Computed values

| Formula | Space group | System | Functional | Remark | Hole eff. mass (directional harmonic avg.) [m_e] | measured |
|---|---|---|---|---|---|---|
| Ag5Br4F | I4/mmm | - | GFN1-xTB (tight binding) | doubtful | 1.631 | - |
| Sn3Ge4Se4Te3 | R3m | - | rev-vdW-DF2 | doubtful: the gap is so narrow that the bands may be inverted | 0.113 | - |
| ordered Ge0.5Si0.5C | P-4m2 | -1.5% (001) biaxial strain | GLLB-SC | - | 0.438 | - |
| 3R-MoS2 | - | - | GFN1-xTB (tight binding) | doubtful: it relaxed to a cell whose proportions differ from the given one's by over 8% | 0.993 | MoS2 (2H, P63/mmc): hole mass 0.8 m_e (in the basal plane, 20 K, ARPES) |
| Pb6SSe2Te3 | P3m1 | - | rev-vdW-DF2 | - | 0.603 | - |
| Al3As4Ga2N | I-4m2 | - | PBEsol | - | 0.133 | - |
| Ca2AlTaO6 | P4/mmm | - | PBE | doubtful | 1.217 | - |
| spinel Al2CdO4 | Fd-3m | - | PBEsol+D3(BJ) | doubtful | 0.714 | - |
| ordered InTe0.5Se0.375S0.125 | P3m1 | - | r2SCAN+D3(BJ) | - | 0.159 | - |
| Br4MgSr | P4/mmm | - | PBEsol | - | 0.764 | - |
| Cs2KInI6 | Fm-3m | +2.4% biaxial strain in the (001) plane, other dimensions held | PBEsol | doubtful | 1.196 | - |
| monoclinic ZrO2 | P21/c | +0.75% uniaxial strain along [010] | r²SCAN | doubtful | 2.966 | - |